DFT results

cubic ZrO2 (space group Fm-3m) by LAK → average volume per atom 11 Å3/atom; vs measured: volume = 11.34 Å³/atom (diffraction)